Simulation summary

Formula, Space group, System, Functional, Remark, Result, expt.
RhAlF₆, #148, -, DFT (PBEsol), -, compression modulus 49 GPa, -
TlSbF₆ (thallium(I) hexafluoroantimonate), #12, -, DFT (PBEsol), -, length of lattice vector a 8.298 Å; b 7.026 Å; unit-cell edge length c 5.819 Å; mass per unit volume 4.701 g cm⁻³; average distance from each atom to its closest neighbor 2.020 Å; conventional-cell β 113.6 deg, -
A-type lanthanum(III) oxide, -, -3% strain applied along the [112̄0] axis, DD-RSH-CAM, -, computed band gap 6.38 eV, unstrained La2O3 (P-3m1): band gap 6.0 eV (approximate)
SrMnGe, #129, -, AM05, doubtful: it includes the strain energy of another functional's geometry, E_form -0.27 eV atom⁻¹, -
Ruddlesden-Popper dibarium stannate, #139, -, DFT (PBEsol), -, cell volume per atom 16.2 Å³/atom, volume 16.17 Å³/atom (diffraction)
BaAg2HfSeS3, P1, -, PET-OMat-S+D3(BJ) (machine-learned potential), -, cell volume per atom 25.1 Å³/atom, -
CdPbSeTe, #156, at 4.5 GPa, HSE06+D3(BJ), -, computed minimum direct energy gap 0.629 eV, -
HgZn₄Te₅, #44, -, PET-OMAD-S (machine-learned potential), -, E_form -0.34 eV atom⁻¹, -
Mo₂WAl, #225, in the unit cell of Ti₂WAl, r²SCAN-L, -, density of electronic states g(E) within roughly 0.2 eV on either side of the Fermi level 0.899 states/eV per atom; mean Fermi velocity ⟨v_F⟩ 4.050 10⁵ m/s, -
Sr₂Ca, #166, -, DFT (PBEsol), -, E_form 0.02 eV atom⁻¹, -
magnesium metasilicate post-perovskite, #63, "uniaxially strained by +2% along [010], zero transverse strain", SCAN+rVV10, -, computed band gap 5.77 eV, "unstrained MgSiO3 (enstatite, Pbca): band gap 8.8 eV (300 K, normal-incidence specular reflectance)"
SrRu₂O₆, #162, "biaxial ε_∥ = -3%, (0001) plane", DFT (r2SCAN), -, length of lattice vector a 5.100 Å; unit-cell edge length c 5.344 Å; mass per unit volume 5.321 g cm⁻³; average distance from each atom to its closest neighbor 1.983 Å; shortest O–X distance (X in the first shell) 1.917 Å; first-shell O bond distance (max.) 1.917 Å, "unstrained SrRu2O6 (P-31m): a = 5.207, c = 5.222 Å (7.5 K, neutron powder diffraction)"
Cs3TlF4, R3m, +1% biaxial strain in the (0001) plane, RS-DDH, -, computed minimum direct energy gap 7.547 eV, -
Ba₂AuP, #225, -, vdW-DF2, without LO-TO splitting, ω_max(Γ) 125 cm⁻¹, -
Cu3Si2, C2/m, -, DFT (r2SCAN), -, cell volume per atom 12.4 Å³/atom, -
PdO₂ (palladium(IV) oxide), #186, -, rev-vdW-DF2, -, cell volume per atom 11.6 Å³/atom, -
Zr₃SSe₅, #156, at 4 GPa, r²SCAN+D3(BJ), -, cell volume per atom 22.9 Å³/atom, -
Zn₄TaNbN₆, #5, -, HISS, -, computed minimum direct energy gap 3.651 eV; hole effective mass m_h* harmonically averaged over directions 0.739 m_e; isotropic shear modulus μ (Hill approximation) 67.82 GPa; E_VRH 180.6 GPa; Hill-averaged Poisson ratio 0.331; longitudinal wave velocity of the polycrystalline aggregate 6.199 km/s, -
B8 magnesium telluride, -, -, PBEsol+D3(BJ), -, cell volume per atom 25.1 Å³/atom, MgTe (P63mc): volume 32.42 Å³/atom (diffraction)
In₄Ga₂As₃PSb₂, #1, -, DFT (r2SCAN), -, E_form -0.32 eV atom⁻¹, -
NbCo₃Al₂, #123, -, SevenNet-0 (machine-learned potential), -, wavenumber of the lowest-lying optical phonon at the Brillouin zone centre (negative if imaginary) 76.66 cm⁻¹, -
Cd₂Hg₄Se₅S, #8, -, DFT (r2SCAN), -, mass per unit volume 7.006 g cm⁻³; average distance from each atom to its closest neighbor 2.618 Å; length of lattice vector a 7.498 Å; b 12.98 Å; unit-cell edge length c 7.081 Å; conventional-cell β 90.02 deg, -
RuPtAl₂, #123, -, DFT (r2SCAN), -, "e-ph resistivity at 300 K (I ∥ ab) 2.726 uOhm cm; ρ_c (phonon-limited, 300 K) 3.726 uOhm cm; EPC constant λ 0.079; electron mean free path (EMFP) at 300 K 76.30 nm", -
Ti6Ga2O, P-3m1, -, hybrid DFT (HSE06), without LO-TO splitting, ω_max(Γ) 482 cm⁻¹, -